DFT results

Crystal	Symmetry	System	Theory	Remark	Theoretical direct gap E_g,dir [eV]	lab value
AlSbO4	Cmcm, #63	constrained to the AlAsO4 lattice	evGW0@r2SCAN	-	4.183	-
InGa3Al2N6	Pmm2, #25	-	DFT-HSE06	-	2.681	-
Cs2O8IBr	I-4m2, #119	biaxially strained by +1.5% in the (001) plane	DD-RSH-CAM	-	8.213	-
Sn2As2Te5	P-3m1, #164	-	DFT-HSE06	-	0.307	-
BaWO4	I41/amd, #141	-	DFT-HSE06	-	6.185	-
CsLaSe2O8	P-3m1, #164	-	PBE0	-	6.945	-
AgSbSe	Pnma, #62	-	B1WC	doubtful: the gap is so narrow that the bands may be crossed or inverted	0.139	-
MgGa2Se4	I-42m, #121	constrained to the MgAl2Se4 lattice	DFT-HSE06	-	2.221	unstrained MgGa2Se4 (defect chalcopyrite-like, tetragonal, I-4): band gap 2.96 eV (powder, 300 K, UV-Vis-NIR diffuse reflectance)
Ca2PbCl6	C2/m, #12	constrained to the Ca2PbBr6 lattice	DD-r2SCANH	-	6.738	-
La2PbSnO6	R-3, #148	-	GW (G₀W₀@PBEsol)	-	3.908	-
NaHf2N3	P-3m1	+1% biaxial strain in the (0001) plane	M06	-	4.473	-
Mo3S4SeTe	Cm, #8	at a pressure of 2 GPa	HSE06+D3(BJ)	-	1.898	-
Sc2GaAlN4	P2/m, #10	uniaxially strained by +2% along [100]	evGW@r2SCAN	doubtful: the result may have an error that comes from the set-up or the analysis	2.850	-
RbLiZnTe2	P3m1, #156	-	CAM-B3LYP	-	4.069	-
In3AlP2As2	P3m1	-4.5% uniaxial strain along [1-100]	AM05	doubtful: the gap is so narrow that the bands may be crossed or inverted	0.120	-
MoSTe	R3m, #160	(0001) in-plane biaxial strain of +2%, no out-of-plane cell relaxation	rev-vdW-DF2	-	1.244	-